RbInP [C2/m] by MN12-SX => calculated smallest direct gap 0.960 eV
Mg3ZnN2O [P4/mmm] by DFT-PBEsol => lowest optical phonon at the zone centre (negative if imaginary) 151.9 cm⁻¹
Cd2Be3O5 [I-4m2] by MS0 => calculated band gap 1.7 eV
NiInSn [F-43m] by LAK => formation energy -0.1 eV per atom
YCuO3 [R-3c] by SevenNet-l3i5 (machine-learned potential) => lowest optical phonon at the zone centre (negative if imaginary) -83.61 cm⁻¹
W3Cr2 [P4/mmm] by DFT-PBEsol => calculated band gap 0.0 eV
TiMoNiRu5 [Pmm2], keeping the TiMoNiAl5 lattice by DFT-PBEsol => density of states within about 0.2 eV of the Fermi level 0.960 states/eV per atom
CaMgGe2P4 [I-4], on the lattice of CaMgSi2P4 by DFT-r2SCAN => hole mass (harmonic mean over directions) 0.503 m_e
brannerite-type zinc metavanadate by DFT-r2SCAN => volume 11 Å³ per atom; vs lab value: ZnV2O6 (C2): volume 11.07 Å³/atom (diffraction)
BaHfAsPO8 [Cm], (100)-plane biaxial strain: +1.6% by DFT-PBEsol => volume 16 Å³ per atom
antiperovskite Ti3InN, -1.6% uniaxial strain parallel to [001] by MS-PBEl => volume 15 Å³ per atom
Ge4STe3 [R3m], (0001)-plane biaxial strain: -0.5% by DFT-r2SCAN => energy relative to the unstrained cell 0.341 meV/atom, mean in-plane stress, positive in tension -0.392 GPa
Ta2GaCl6 [C2/m], (001)-plane biaxial strain: -1.5% by OFR2 => density of states within about 0.2 eV of the Fermi level 0.160 states/eV per atom
HAlSeO5 [C2/c] by mBJ => calculated smallest direct gap 5.733 eV
CoCu3Al4 [P4/mmm] by rMS-RPBEl (remark: doubtful: it includes the strain energy of another functional's geometry) => formation energy -0.3 eV per atom
Ni3CuAl2 [P3m1], -1.2% biaxial strain in the (11-20) plane by HISS => calculated band gap 0.0 eV